DFT (r2SCAN) run on chalcopyrite MgN₂Si, -1.2% biaxial strain in the (001) plane finished: elastic strain energy = 1.883 meV/atom, mean in-plane stress (negative in compression) = -2.315 GPa
PET-OMAD-S (machine-learned potential) run on S₂Se₃Sn₃Te in R3 finished: elastic tensor component C44 = 8.03 GPa, Poisson's ratio (Hill) = 0.240, longitudinal sound velocity vl (polycrystalline) = 2.876 km/s, aggregate shear-wave velocity VS = 1.681 km/s, Debye temperature (elastic) = 187.5 K
DFT (PBEsol) run on AlInNSb in P4̄m2 (remark: without LO-TO splitting) finished: highest-frequency Γ mode without LO–TO splitting = 569 cm^-1
rigid-ion Morse (force field) run on BaCaO₆Ti₂ in Amm2 (remark: doubtful: it relaxed to a cell whose proportions differ from the given one's by over 8%) finished: average volume per atom = 12.1 A^3/atom
DFT (LDA) run on Ge2SeTe, sheet finished: calculated Eg^dir = 0.643 eV
PBE+SOC run on Ge₄Ru₃Si in P3m1, -0.75% biaxial strain in the (0001) plane finished: D(E) averaged from about 0.2 eV below to about 0.2 eV above EF = 0.728 states/eV per atom
DFT (PBE) run on SnGeSi2O8 in Pmmm finished: average volume per atom = 9.7 A^3/atom
DFT (r2SCAN) run on Cd₂Mg₂SeTe₃ in Cm, +1.6% uniaxial strain along [001] finished: longest Se–neighbour distance in the first coordination sphere = 2.713 angstrom, mean ε_trans = -0.527 %
SCAN run on Al₂B₃InN₆ in P3m1 finished: calculated band-gap energy = 0.93 eV
DFT (PBE) run on BaO₃Ti in Pm3̄m, on the lattice of SrTiO3 finished: lowest ω_opt(Γ) (< 0 if imaginary) = -98.64 cm^-1
rev-vdW-DF2 run on MoSe₈Sn₂V in Pm finished: length of lattice vector a = 8.827 angstrom, length of lattice vector b = 3.544 angstrom, lattice parameter c = 8.938 angstrom, density ρ = 6.038 g cm⁻³, average nearest-neighbor distance = 2.593 angstrom, β (conventional cell) = 91.84 deg
GFN1-xTB (tight binding) run on BAl3As4 in P-43m finished: relative energy vs. Amm2 ordering = -29.78 meV/atom
DFT (PBEsol) run on GeSiTe₈Zr₂ in Pmmm finished: ΔHf = -0.24 eV/atom
DFT (r2SCAN) run on B₂NP, sheet, -3% biaxial strain in its plane finished: VBM depth below vacuum = 4.56 eV
PET-OMat-S (machine-learned potential) run on HfMoO₅ in C2/m (remark: without LO-TO splitting) finished: highest-frequency Γ mode without LO–TO splitting = 908 cm^-1
MACE-MPA-0 (machine-learned potential) run on ordered Sn₁.₅Ge₀.₅C in C222₁ finished: bulk modulus B = 91 GPa
DFT (LDA) run on Ge in Ia-3, +3% biaxial strain in the (110) plane finished: calculated band-gap energy = 0.00 eV
rev-vdW-DF2 run on C₇GeSi₈ in P3m1 finished: calculated band-gap energy = 0.00 eV
PBE+U run on K2Co2F7 in C2 finished: average volume per atom = 14.9 A^3/atom
DFT (PBEsol) run on Ge₅Li₂ in P4/mbm (remark: doubtful: the k-mesh, or the interpolation on it, may be too coarse) finished: D(E) averaged from about 0.4 eV below to about 0.4 eV above EF = 0.282 states/eV per atom
DFT (PBEsol) run on O₃SeZn in Pbca, +1.5% uniaxial strain along [100] finished: length of lattice vector a = 6.288 angstrom, length of lattice vector b = 11.89 angstrom, lattice parameter c = 7.250 angstrom, density ρ = 4.713 g cm⁻³, average nearest-neighbor distance = 1.778 angstrom, smallest first-neighbour distance of selenium = 1.714 angstrom; vs experiment: O3SeZn (Pbca): a = 6.225, b = 11.976, c = 7.188 Å (diffraction, on the paper's own axes); unstrained O3SeZn (α): density 3.94 g/cm³
DFT (PBE) run on Al₄Mo₆Nb₅Ta in C2, +2.4% biaxial strain in the (001) plane, other dimensions held (remark: doubtful) finished: D(E) averaged from about 0.4 eV below to about 0.4 eV above EF = 0.893 states/eV per atom
DFT (LDA) run on ordered ZrBr₁.₅Cl₂.₅ in P1, +2% biaxial strain in the (001) plane finished: calculated Eg^dir = 2.988 eV
vdW-DF-cx run on PtTe in R-3m, +1.5% biaxial strain in the (0001) plane finished: calculated band-gap energy = 0.00 eV; vs experiment: unstrained PtTe (R-3m): band gap 0 eV (a metal, no gap)